Computed values

With PET-OMat-S (machine-learned potential), we obtain for Co1 Fe2 Ni2 Pt3 (Fmm2) a mean atomic volume of 13 Å^3/atom.
Calculations on the C_{N} defect (site 1 of 8) in Ge3 N8 Si2 Sn1 (Pm) (12.5% C) with SCAN yield a calculated largest energy gap near the Fermi level of 1.146 eV and a calculated energy separation between the highest filled and lowest empty states of 0.000 eV.
With r²SCAN+rVV10, we obtain for the Sn_{Al} defect in Ag1 Al1 Sb2 Te5 (P3m1) (1 in 4) an average DOS within approximately ±0.4 eV of the Fermi level of 0.227 states/eV per atom.
With LDA, we obtain for Al1 As1 P1 Tl1 (Pm) a calculated band gap of 0.0 eV.
Calculations on a (110) slab of As1 In1 (about 9 Å thick) with PBE yield a unit-cell parameter a of 4.375 Å, a b-axis lattice constant of 6.187 Å, a nearest-neighbor distance averaged over all atoms of 2.659 Å and a thickness between the outermost atoms of 7.124 Å.
Calculations on a neutral Rh vacancy in LiRhAl2 (I4/mmm) (under +2% of biaxial strain in the (001) plane, 32-atom cell) with PBE yield an average DOS within approximately ±0.4 eV of the Fermi level of 0.367 states/eV per atom.
With vdW-DF, we obtain for Co1 P1 W1(001) surface (Pnma) (10.0 Å film) a surface formation energy of 2.2 J m-2.
In the lab, the (110) surface of W (Im-3m) shows a work function of 5.33 eV (single crystal, (110) face, Richardson). Calculations on the (110) surface of W (Im-3m) (8.9 Å film) with rev-vdW-DF2 yield an E_vac − EF of 5.1 eV.
Calculations on Cd1 Sb1(010) surface (Pbca) (8.2 Å film) with LDA yield a nearest-neighbor distance averaged over all atoms of 2.758 Å, a film thickness (nucleus to nucleus) of 5.925 Å and a smallest interatomic separation of 2.737 Å.
Experiment gives Al3 Th1 (P63/mmc) a = 6.49, c = 4.62 Å. Calculations on Al3 Th1 (P63/mmc) with r²SCAN yield a unit-cell parameter a of 6.541 Å and a cell length c of 4.578 Å.
Calculations on Na1 Sb1(001) surface (P21/c) (16.7 Å film) with HSE06@PBE yield an E_vac − E_CBM of 2.6 eV.
Calculations on Si2 Ta1 Ti1(100) surface (Immm) (3.6 Å film) with PBE (remark: doubtful) yield an average DOS within approximately ±0.2 eV of the Fermi level of 0.975 states/eV per atom.
Calculations on a sheet of AsSbSe2Te (R3m) (3 layers) with HSE06@PBE (remark: doubtful) yield a calculated band gap of 0.6 eV.
With PBEsol, we obtain for Be1 Mg1 O2(11-20) surface (P3m1) (7.6 Å film) (remark: doubtful: it includes the strain energy of another functional's geometry) a surface formation energy of 1.0 J m-2.
With WC, we obtain for Ni1 Pd5(10-10) surface (P-3m1) (9.6 Å film) an E_vac − EF of 5.0 eV.
As measured, NbSe2 (P63/mmc) has a work function of 5.9 eV. Calculations on a sheet of NbSe2 (P63/mmc) (3 layers) with PBE+D3(BJ) yield an E_vac − EF of 5.6 eV.
Calculations on a freestanding sheet of Ga1 Te1 (R3m) (3 layers) with LDA (remark: doubtful) yield an E_vac − E_CBM of 4.4 eV.
With WC, we obtain for Ag1 As1 O2(001) surface (C2) (18.9 Å film) (remark: doubtful: it includes the strain energy of another functional's geometry) a surface formation energy of 0.3 J m-2.
With HSEsol, we obtain for the (010) surface of Al3InP2Sb2 (Cm) (6.3 Å film) an E_vac − E_CBM of 4.8 eV.
With PBEsol, we obtain for SbTe2 (P-3m1) an average DOS within approximately ±0.4 eV of the Fermi level of 0.577 states/eV per atom.
Calculations on Br1 Cl4 Na4 Tl1(11-20) surface (R-3m) (8.1 Å film) with PBEsol yield an E_vac − E_CBM of 2.3 eV.
With PBEsol, we obtain for the Zr_{Nb} defect in C1 N1 Nb1 Ta1 (R3m) (1 in 7) a unit-cell parameter a of 3.135 Å, a cell length c of 15.40 Å, an average nearest-neighbor distance at the 6-coordinate dopant site of 2.258 Å and a ΔV_atom/V_atom of 0.784 %.
Calculations on the V_{Zr}^0 defect in Hf1 O4 Zr1 (P-4m2) (under +2.4% of biaxial strain in the (001) plane, 24-atom cell) with HSE06@PBE yield a calculated largest energy gap near the Fermi level of 3.812 eV, a calculated energy separation between the highest filled and lowest empty states of 1.604 eV, a total spin moment per cell of 4 μ_B and a maximum site-projected spin moment of 0.398 μ_B.
Calculations on Mg1 Mn6 Sn6 (P6/mmm) with WC yield a net spin moment of 1.2 μ_B/atom.